Computed values

Crystal  Space group  System  Method  Remark  Largest atomic spin magnetic moment [μ_B]  observed
MnO2  P42nm  N_O, 1 of 24 replaced  DFT-PBE  -  2.518  -
CrCuS2  R3m  -  DFT-PBE  -  2.710  ordered moment 2.37 μB (for Cr, by neutron diffraction)
MgCoO2  Pmn21  -  DFT-PBE  not the ground state  2.358  -
NbTaLi2O6  R3  W_Nb, 1 of 4 replaced  DFT-PBEsol  doubtful  0.590  -
SnZrMn2O6  R3  -  PBE+U  -  4.625  -
NiCoBr4  C2/m  isolated sheet, N = 2 layers  PBE+U  -  2.606  -
MnMg2B6  C2/m  (001) surface, 12.4 Å thick film  DFT-PBE  doubtful: the result may have an error that comes from the set-up or the analysis  2.529  -
1T-MnLi2O2  -  -  DFT-PBE  -  4.329  -
MnNiF4  Cmmm  -  revPBE  -  4.495  -
KLaFeTaO6  P4mm  -  DFT-HSE06  not the ground state  4.026  -
TiVO4  P-421m  (100) surface, 6.8 Å film  DFT-r2SCAN  -  1.243  -
FeNi  C2/m  (100) surface, 4.1 Å thick film  DFT-PBE  doubtful: differences from other cells or methods may come from unequal k-meshes, smearings or other settings  2.744  -
BaSrTi2O6  Cm  P substituting for O (site 3 of 4), 16.7% P  DFT-r2SCAN  -  0.369  -
Ba2LaRuO6  R-3  -  DFT-PBE  -  1.903  Ba2LaRuO6 (P-1): ordered moment 1.96 μB (powder, for Ru, neutron diffraction)
VNbO4  I41md  -  PBE+U  -  1.790  -
MnB2  P6/mmm  -  HSE03  -  3.269  ordered moment 2.6 μB (powder, for Mn, neutron diffraction)